First-principles data

Within PET-OMat-S (machine-learned potential), tetragonal Y4AgAl3 (I4/mmm) is found to have an energy of formation of -0.4 eV per atom.
triclinic ScInTeS5 (P1) was studied in DFT-r2SCAN, where its energy of formation equals -0.8 eV per atom.
Within DFT-PBEsol, monoclinic GaAl3As2Sb2 (Cm) is found to have a transverse speed of sound in a polycrystal of 2.786 km/s and an elastic Debye temperature of 312.2 K.
Ag5Co (P4/mmm) was studied in DFT-PBEsol, where its density of states within about 0.4 eV of the Fermi level equals 0.656 states/eV per atom, its shear modulus (Hill average) equals 40.47 GPa, its Young's modulus (Hill average) equals 110.0 GPa, its elastic constant C11 equals 202.3 GPa, its elastic constant C12 equals 75.48 GPa and its elastic constant C13 equals 115.6 GPa.
trigonal InGaAl4P6 (P3m1) (under biaxial strain of -1% in the (0001) plane) was studied in DFT-r2SCAN, where its volume equals 21 Å³ per atom.
Within r2SCAN0, trigonal BiTeF (P3m1) is found to have a calculated smallest direct gap of 2.483 eV.
orthorhombic BaSn2F6 (Immm) was studied in r2SCAN+rVV10 (remark: doubtful), where its hole mass (harmonic mean over directions) equals 1.875 m_e.
orthorhombic Mo2WAl9 (Fmmm) was studied in DFT-HSE06, where its density of states within about 0.4 eV of the Fermi level equals 0.272 states/eV per atom.
Within DFT-PBEsol, tetragonal Ta5NbC4 (P4/m) is found to have a volume of 12 Å³ per atom.
Within vdW-DF3-opt1, rhombohedral YPdGe2 (R-3m) is found to have a volume of 19 Å³ per atom.
monoclinic Ag2TiInO4 (C2/m) was studied in DFT-PBEsol (remark: not the ground state), where its density of states within about 0.4 eV of the Fermi level equals 0.405 states/eV per atom, its highest zone-centre vibration of the computed cell equals 596.3 cm⁻¹ and its largest spin moment on one atom equals 0.407 μB.
Within DFT-PBEsol, InGa5PBi5 (P3m1) (remark: without LO-TO splitting) is found to have a top optical phonon of 317 cm⁻¹.
rhombohedral Pd2CuSn4 (R-3m) (sheared by +3.6% between the [0001] and [1-100] axes) was studied in AM05, where its density of states within about 0.2 eV of the Fermi level equals 0.374 states/eV per atom.
Within revM11, tetragonal Cd2SnSiAs4 (I-4) is found to have a calculated band gap of 4.5 eV.
Mg2TeO5 (Cmcm) was studied in GAM, where its energy of formation equals -1.7 eV per atom.
post-perovskite MgGeO3 (+2.25% strain along the [010] axis, no transverse cell relaxation) was studied in DFT-PBEsol, where its energy relative to the unstrained cell equals 4.673 meV/atom and its uniaxial stress, positive in tension equals 7.148 GPa.
trigonal GaAl2P3 (P3m1) (uniaxial strain ε = -0.8% along [0001]) was studied in HSE06+BSE, where its refractive index at 589 nm with excitons equals 3.270.
In the lab, unstrained AlSb (F-43m) shows a volume of 28.86 Å³/atom (diffraction). AlSb (under biaxial strain of +2.4% in the (110) plane) was studied in DFT-r2SCAN, where its volume equals 31 Å³ per atom.
trigonal P2Se3 (P-3m1) was studied in rMGGAC (remark: doubtful), where its mean electron mass equals 0.14 electron masses.
Within HISS, tetragonal V2In (I4/mmm) is found to have a density of states within about 0.2 eV of the Fermi level of 0.394 states/eV per atom, a mean Fermi velocity of 6.093 10⁵ m/s, a shear modulus (Hill average) of 102.3 GPa, a Young's modulus (Hill average) of 252.2 GPa, an elastic constant C11 of 284.1 GPa and an elastic constant C12 of 125.3 GPa.
tetragonal NiAu4Ag (P4/mmm) was studied in OFR2, where its density of states within about 0.2 eV of the Fermi level equals 0.466 states/eV per atom.
Within DFT (LDA), MoIr2CuAl4 (P4mm) is found to have a density of states within about 0.2 eV of the Fermi level of 0.562 states/eV per atom and a largest spin moment on one atom of 0.000 μB.
Within optB86b-vdW, monoclinic Sr2CaFe3Si6 (C2/m) is found to have a density of states within about 0.4 eV of the Fermi level of 0.692 states/eV per atom.
Within DFT-PBEsol, triclinic AgAuAlAsS4 (P1) (remark: doubtful) is found to have a static permittivity of 15.
Within DFT-PBEsol, Mn2RhB2 (Cmmm) (+3% shear strain between [010] and [001]) is found to have a density of states within about 0.2 eV of the Fermi level of 0.781 states/eV per atom, a spin polarisation near the Fermi level of 22.76 %, a largest spin moment on one atom of 1.714 μB, an energy relative to the unstrained cell of 4.164 meV/atom and a shear stress of 4.788 GPa.
monoclinic Ca3Nb2O8 (C2/m) was studied in PET-OMat-S+D3(BJ) (machine-learned potential), where its lowest optical phonon at the zone centre (negative if imaginary) equals 39.31 cm⁻¹.
Within DFT-PBEsol, orthorhombic Cs2PtCl2Br2 (Pmm2) (under biaxial strain of -3% in the (001) plane) is found to have a static permittivity of 5.
orthorhombic GaAlAsSb (Pmc21) (under biaxial strain of +1% in the (100) plane) was studied in DFT-PBEsol, where its volume equals 26 Å³ per atom.
In experiments on Ga3P2Sb (alloy, F-43m), the band gap is 1.65 eV (film). Within mBEEF, monoclinic Ga3P2Sb (Cm) is found to have a calculated band gap of 0.3 eV.
tetragonal MgAl2Se4 (I-42m) (under biaxial strain of -1.5% in the (001) plane) was studied in DFT-PBEsol, where its static permittivity equals 8.
Measurements on unstrained Si3N4 (P63/m) find a thermal conductivity of 20 W/(m K) (ceramic, 298 K, hot-pressed 1900 °C, 4 wt% Y2O3 additive), a thermal conductivity of 69 W/(m K) (in the basal plane, 300 K) and a thermal conductivity of 180 W/(m K) (along c, 300 K). beta-Si3N4 (P63/m) (+1% biaxial strain in the (0001) plane) was studied in DFT-PBEsol, where its lowest optical phonon at the zone centre (negative if imaginary) equals 180.2 cm⁻¹, its mean lattice thermal conductivity at 300 K equals 164.9 W/(m K), its lattice thermal conductivity across the c axis at 300 K equals 115.9 W/(m K), its lattice thermal conductivity along the c axis at 300 K equals 262.7 W/(m K) and its mean lattice thermal conductivity at 300 K with a single isotope of each element equals 172.3 W/(m K).
Within vdW-DF2, orthorhombic VIrRhZn (Imm2) is found to have a density of states within about 0.4 eV of the Fermi level of 0.773 states/eV per atom.